Simulation summary

Lu2Si2O7 (C2/m)
functional: revPBE
computed band gap Eg: 5.00 eV
expt.: optical gap 7.15 eV (10 K, exciton peak in synchrotron VUV luminescence excitation)

CoNiSi₂ (P4/mmm)
functional: PBE
computed band gap Eg: 0.00 eV

6H-zinc sulphide
functional: HSE06@PBE
computed band gap Eg: 3.60 eV
expt.: band gap 3.84 eV (6H)

zinc blende aluminum phosphide (F4̄3m), (1 1 0) face, 17.4 Å film
functional: r2SCAN
computed band gap Eg: 1.53 eV
expt.: bulk AlP (F-43m): band gap 2.5 eV (300 K)

In₂Pt₃ (P6₃/mmc)
functional: PW91
computed band gap Eg: 0.00 eV
expt.: band gap 0 eV (a metal, no gap)

diamond-cubic germanium, (0 0 1) face, 5.7 Å film, hydrogen-capped
functional: PBE
computed band gap Eg: 1.83 eV

LaOS (Cmce), (1 1 0) face, 8.0 Å film
functional: HSE06@PBE
computed band gap Eg: 3.02 eV
expt.: bulk LaOS (Cmce): band gap 2.56 eV (powder, diffuse reflectance)

B₆As (boron subarsenide) (R3̄m), (0001) face, 7.9 Å film
functional: HSE06
computed band gap Eg: 2.21 eV
expt.: bulk B6As (R-3m): band gap 3.2 eV

YB₆ (yttrium hexaboride) (Pm3̄m), (1 1 1) face, 4.7 Å film
functional: PBEsol
remark: doubtful: so small a gap may close between the k-points
computed band gap Eg: 0.03 eV

α-cadmium sulphate (Pmn2₁)
functional: PBE0@PBE
computed band gap Eg: 5.69 eV

Hg₂S₂TeZn (Imm2)
functional: HSE06
computed band gap Eg: 0.73 eV

CrFeSi₂ (P2₁), (0 0 1) face, 13.5 Å film
functional: PBE
computed band gap Eg: 0.00 eV